Simulation summary

When MgCu2Al3 in P4/mmm is calculated with DFT (LDA), the E_form is -0.1 eV per atom.

We ran DFT (LDA) on monoclinic Ti₄AsPS₄ in P2/m, monoclinic (remark: doubtful: it includes the strain energy of another functional's geometry) and found that its E_form is -1.3 eV per atom.

We ran DFT-PBEsol on hexagonal Hf₂GaN in P6₃/mmc, hexagonal and found that its E_form is -1.2 eV per atom.

When rhombohedral Cd₂Al₂O₅ in R3m, rhombohedral is calculated with DFT-PBEsol, the E_form is -2.0 eV per atom.

We ran r2SCAN+rVV10 on tetragonal BaTiN₂ in P4/nmm, tetragonal and found that its E_form is -1.6 eV per atom.

We ran r2SCAN+D3(BJ) on TiMo3S5Te3 in P3m1 and found that its E_form is -0.8 eV per atom.

We ran r2SCAN+rVV10 on rhombohedral CaSc₂HfO₆ in R3̄, rhombohedral and found that its E_form is -3.7 eV per atom.

When orthorhombic Sn₂Si₂CGe₃ in Amm2, orthorhombic is calculated with DFT-PBEsol, the E_form is 0.4 eV per atom.

When tetragonal VAgGa₂ in P4/mmm, tetragonal is calculated with rMS-RPBEl, the E_form is -0.1 eV per atom.

We ran DFT-PBEsol on cubic LaNiBi in F4̄3m, cubic and found that its E_form is -0.7 eV per atom.

We ran DFT (LDA) on Ti3NbCu2 in P4/mmm (remark: doubtful: it includes the strain energy of another functional's geometry) and found that its E_form is 0.0 eV per atom.

When triclinic CuAg₃In₂ in P1, triclinic is calculated with r2SCAN+rVV10, the E_form is 0.0 eV per atom.

When monoclinic PNO₂H₆ in C2/m, monoclinic is calculated with DFT (LDA), the E_form is 0.2 eV per atom. Measurements on PNO2H6 (Cmme) find a formation enthalpy of -180 kcal/mol (298 K).

We ran rMS-RPBEl on RbBrF6 in R-3m and found that its E_form is -1.4 eV per atom.

We ran DFT (LDA) on rhombohedral ZnZr₂N in R3̄m, rhombohedral and found that its E_form is -1.2 eV per atom.

We ran DFT-PBEsol on cubic Cs₂CdGeCl₆ in Fm3̄m, cubic and found that its E_form is -1.5 eV per atom.

When monoclinic Cd₃HgSe₃Te in Cm, monoclinic is calculated with r2SCAN+D3(BJ)-ATM, the E_form is -0.6 eV per atom.

When orthorhombic HfTi₂N₂ in Immm, orthorhombic is calculated with r2SCAN+rVV10, the E_form is -1.8 eV per atom.

When monoclinic Ta₄P₄Te₃Se in C2, monoclinic is calculated with vdW-DF-C09 (remark: doubtful: it includes the strain energy of another functional's geometry), the E_form is -0.5 eV per atom.

We ran PET-MAD-S 1.6+D3(BJ) (machine-learned potential) on monoclinic TlAlSSe in Pm, monoclinic and found that its E_form is -0.6 eV per atom.

We ran WC on NiIn2 in P4/mmm (remark: doubtful: it includes the strain energy of another functional's geometry) and found that its E_form is -0.1 eV per atom.

When cubic nickel orthosilicate in Fd3̄m, cubic is calculated with DFT-HSE06, the E_form is -2.1 eV per atom. Experiment gives Ni2SiO4 (Fd-3m) a formation enthalpy of -1390 kJ/mol (powder, 298.15 K).

When orthorhombic ZrNb₂Si₆ in C222, orthorhombic is calculated with r2SCAN+rVV10, the E_form is -0.6 eV per atom.

When cubic SnCuGe in F4̄3m, cubic is calculated with DFT-r2SCAN, the E_form is 0.2 eV per atom.